Simulation summary

Mg$_3$FeAl$_9$Si$_5$ [P-62m, #189]
functional: DFT (r2SCAN)
lattice constant a: 6.587 Å
cell parameter along the c axis: 7.841 Å
observed: a = 6.64, c = 7.92 Å (diffraction)